r²SCAN+U run on KLiCu2Si4O10F2 (C2/m) finished: formation energy = -2.6 eV/atom
DFT-r2SCAN run on Al1 Ca1 O4 Rh1 (111) surface (Pnma) (remark: may be polar) finished: specific surface energy = 2.0 J/m2
r²SCAN+rVV10 run on Br1 F2 In1 (I4_1/amd) finished: magnetization M = 0.0 μB per atom
DFT-r2SCAN run on Na1 O12 Sr5 Zn6 (P2_1) (remark: the magnetic order is undecided) finished: magnetization M = 0.0 μB per atom
DFT-r2SCAN run on Pd3 Y5 (P6_3/mcm) finished: formation energy = -0.7 eV/atom
r²SCAN+rVV10 run on Hg7Be8SnTe16 (P-4) finished: atomic volume = 28 Å3/atom
DFT-r2SCAN run on Al3 Si1 Zr2 (P6_3/mmc) finished: mean E_vac for a set of vacancies = 0.94 eV
DFT-HSE06 run on O12 Sb1 W2 Y3 (Pc) finished: calculated E_g = 2.9 eV
DFT-PBEsol run on Ga1 Rh3 Ti2 (C2/m) finished: magnetization M = 0.0 μB per atom
DFT-PBEsol run on gallium orthovanadate (GaVO4) (C2/m) finished: magnetization M = 0.0 μB per atom
DFT-r2SCAN run on lutetium digermanate (Lu2Ge2O7) (Pnma) finished: G = 63 GPa, E = 159 GPa
r²SCANh run on Pt31 S32 Sn1 (Imm2) finished: mass density = 9.95 g/cm3, signed distance to the hull of all other phases (positive above) = 17 meV/atom
r²SCAN+U+rVV10 run on lindbergite (MnC2O4·2H2O) finished: bulk modulus B_0 = 32 GPa
r²SCAN+rVV10 run on Er1 S3 Tl1 Zn1 (Cmcm) finished: G = 19 GPa, E = 49 GPa
DFT-PBEsol run on austenitic Ni2MnGa finished: formation energy = -0.3 eV/atom [measured: formation enthalpy = -119 kJ/mol (give or take 0.04, by high-temperature direct reaction calorimetry)]
DFT-r2SCAN run on Cu2 Pd3 (I4/mmm) finished: magnetization M = 0.0 μB per atom
DFT-r2SCAN run on Mo1 Ni1 Pd1 (012) surface (Pmmn), without spin polarization finished: specific surface energy = 2.4 J/m2
DFT-r2SCAN run on Ni23 Os1 Si8 (P4/mmm) (remark: the magnetic order is undecided) finished: magnetization M = 0.1 μB per atom
DFT-PBEsol run on TiTaB3 (Cmcm) finished: bulk modulus B_0 = 283 GPa
r²SCAN+D4, with faces that a learned potential relaxed and DFT didn't run on C3 Y8 (R-3m) finished: 5 nm particle formation energy from slabs optimized with a machine learning potential rather than DFT = -0.065 eV/atom
r²SCAN+rVV10 run on K3Na2In4I9 (I4/mmm) finished: calculated E_g = 1.6 eV
r²SCAN+rVV10 run on Ca2 H1 N2 O2 Y3 (001) surface (I4/mmm) finished: workfunction = 2.6 eV
DFT-r2SCAN run on Re4 Si26 Ta1 W8 (I4/m) finished: mass density = 9.98 g/cm3, signed distance to the hull of all other phases (positive above) = 41 meV/atom, cohesive energy E_c = 6.03 eV/atom, DOS at the Fermi level = 0.22 per eV per atom
DFT-HSE06 run on Be2 Cd1 Te4 Zn1 (I-4) finished: calculated smallest direct band-gap energy E_g,dir = 2.86 eV
DFT-r2SCAN run on Ir5 Si4 (301) surface (P2_1/m) finished: workfunction = 5.0 eV
DFT-r2SCAN run on Hg3 N7 Nb3 Ta12 (C2/m) finished: mass density = 14.38 g/cm3, signed distance to the hull of all other phases (positive above) = 47 meV/atom, cohesive energy E_c = 6.81 eV/atom, DOS at the Fermi level = 0.31 per eV per atom
r²SCAN+rVV10 run on Au3 Li5 Na1 Sn3 (P3m1) finished: G = 25 GPa, E = 66 GPa
band alignment (HSE06, as a correction to r²SCAN+rVV10) run on I2 Na2 Sr1 Te1 (001) surface (I4/mmm), against: InP finished: HSE06 conduction band offset relative to InP for the most stable surface = 2.16 eV, hybrid-functional (HSE06) hole barrier ΔE_v from InP for the most stable surface = -0.39 eV, HSE06 limiting barrier height for carriers from InP = -0.39 eV
DFT-r2SCAN run on MoAu2B4 (P-3m1) finished: magnetization M = 0.0 μB per atom
r²SCAN+rVV10 run on O9 Ru2 Si2 (Cm) finished: bulk modulus B_0 = 62 GPa
r²SCAN+U run on Ag1 Mg11 Ni12 O24 (Cm) (remark: the magnetic order is undecided) finished: magnetization M = 0.1 μB per atom
an optimally tuned hybrid (PBE-based) run on Ga2 S1 Se3 Tl2 (Aea2) finished: tuned fraction of short-range exact exchange = 28.0 %, ⟨r²⟩ − ⟨r⟩² of the Wannier function used for tuning = 3.31 Å²